At the PBEsol level, Hf2W7 intermetallic (P-3m1, No. 164) (-1% isotropic strain within the (0001) plane) shows a DOS near EF (about ±0.2 eV) of 0.629 states/eV per atom, an E(ε) − E(0) of 4.221 meV atom⁻¹ and an average in-plane stress (tensile positive) of -4.021 GPa.
At the HSE06 level, W2Mo2Ni intermetallic (P1, No. 1) shows a DOS near EF (about ±0.2 eV) of 0.529 states/eV per atom.
As measured, unstrained FeS (hexagonal) has an ordered moment of 4 μB (for Fe, neutron diffraction). At the LDA level, iron sulfide (FeS) (P-6m2, No. 187) (constrained to the TiS lattice) shows a DOS near EF (about ±0.2 eV) of 0.883 states/eV per atom, a Fermi-surface average of vF of 3.462 10⁵ m/s, a spin polarization near EF of -14.50 % and a maximum site-projected spin moment of 2.397 Bohr magnetons.
According to OFR2, Mg3LiCu2 (P4/mmm) (on the lattice of Mg3LiAg2) has a DOS near EF (about ±0.2 eV) of 0.358 states/eV per atom.
At the HSE06 level, WSn2S4Se2 (C2/m) shows a DOS near EF (about ±0.2 eV) of 0.327 states/eV per atom.
At the optB88-vdW level, Sc5In4Tl intermetallic (P4/mmm, No. 123) shows a DOS near EF (about ±0.2 eV) of 0.960 states/eV per atom.
According to r2SCAN, Zr4FeNiBi2 intermetallic (Pm, No. 6) has a DOS near EF (about ±0.2 eV) of 0.704 states/eV per atom.
According to r²SCAN+D3(BJ), NaCl-type InSb (pressure: 1 GPa) has a DOS near EF (about ±0.2 eV) of 0.593 states/eV per atom and a Fermi-surface average of vF of 9.927 10⁵ m/s.
According to OFR2, MgIr2Ga2 intermetallic (P4/mbm, No. 127) has a DOS near EF (about ±0.2 eV) of 0.246 states/eV per atom.
According to r²SCAN+SOC, barium chromium sulfide (BaCrS2) (P4/nmm, No. 129) (-3% isotropic strain within the (001) plane) has a DOS near EF (about ±0.2 eV) of 0.107 states/eV per atom, a maximum site-projected spin moment of 3.589 Bohr magnetons and a largest magnitude of the atomic orbital moment μL of 0.018 Bohr magnetons.
At the PBEsol level, HfTiAg intermetallic (I4mm, No. 107) shows a DOS near EF (about ±0.2 eV) of 0.520 states/eV per atom, a Fermi-surface average of vF of 3.886 10⁵ m/s, a Voigt–Reuss–Hill shear modulus of 52.75 GPa, a VRH Young's modulus of 138.7 GPa, a single-crystal elastic constant C11 of 198.9 GPa and a single-crystal elastic constant C12 of 66.12 GPa.
At the HSE06 level, tantalum niobium tungsten carbide (TaNb2WC4) (R3m, No. 160) (constrained to the ZrNb2WC4 lattice) shows a DOS near EF (about ±0.2 eV) of 0.293 states/eV per atom.
At the LDA level, barium copper oxide (Ba2CuO3) (Immm, No. 71) (-1.6% isotropic strain within the (001) plane) shows a DOS near EF (about ±0.2 eV) of 0.120 states/eV per atom.
Experiment gives unstrained Fe3Al (Fm-3m) an ordered moment of 1.5 μB (for Fe). According to r2SCAN, Fe3Al (Fm-3m) (-3.6% uniaxial strain along [111]) has a DOS near EF (about ±0.2 eV) of 0.749 states/eV per atom, a Fermi-surface average of vF of 3.482 10⁵ m/s, a spin polarization near EF of -54.23 % and a maximum site-projected spin moment of 2.633 Bohr magnetons.
At the r²SCAN+rVV10 level, YIr2Ge2 (P4/nmm) shows a DOS near EF (about ±0.2 eV) of 0.424 states/eV per atom.
At the optB86b-vdW level, CoRu7 (Fm-3m) shows a DOS near EF (about ±0.2 eV) of 1.040 states/eV per atom.